Calculated properties

Al2GeTe4 (R-3m); r2SCAN+rVV10; volume: 31.1 Å3/atom
KInCl2 (Cmcm); r2SCAN+rVV10; ρ_calc: 3.18 g/cm³; energy relative to competing phases: 62 meV/atom; cohesion energy: 3.17 eV atom⁻¹
TbNi3B2 (P6/mmm); r²SCAN (remark: 4f moments left out); magnetic moment per atom: 0.00 μ_B/atom
Th3Sn (Pm-3m); GGA-PBE; heat of formation: -0.31 eV atom⁻¹
YMg (B2) evaluated at 1 on the Mg-richness scale; PBE surface energies in the Wulff construction; {100} facet exposure percentage: 17.7 %; area fraction of the dominant facets: 61.2 %
scandium orthoaluminate perovskite; GGA-PBEsol; volume: 9.2 Å3/atom [measured: volume = 9.30 Å³/atom (283 K, diffraction)]
TmScPt (Pnma); r²SCAN; ρ_calc: 10.38 g/cm³; energy relative to competing phases: -20 meV/atom; Fermi-level density of states: 0.92 per eV per atom
BaAg2SnS4 (I222); r2SCAN+rVV10; heat of formation: -0.93 eV atom⁻¹
Pd3Tl2S2 (R-3m), (0001) surface, another cut; r2SCAN+rVV10; E_surf: 0.54 J m-2
CdTe, doped with 10^17.75 cm⁻³ P, grown at 1000 °C with anion share 0.65; VASP (PBEsol with hybrid band edges) (remark: in holes, at the solubility limit); log10 of the maximum achievable doping in cm⁻³: 18.10
ScZrV2Si2 (P4mm); r²SCAN; volume: 16.5 Å3/atom
ZrGaSb (Cmcm); r²SCAN; calculated band gap: 0.00 eV
gallium oxide hydroxide (GaO(OH)) (R3m); HSE; calculated band gap: 5.64 eV [measured: GaO(OH) (Pnma): band gap = 4.9 eV (nanostructure, UV-vis absorption)]
ScBeAlC2(11-1) (P2/m); r²SCAN; E_surf: 1.55 J m-2
SrNdGaO4 (I4mm); r²SCAN; compression modulus: 160 GPa
ScGa2 (Imma), (011) surface; GGA-PBE; E_surf: 1.04 J m-2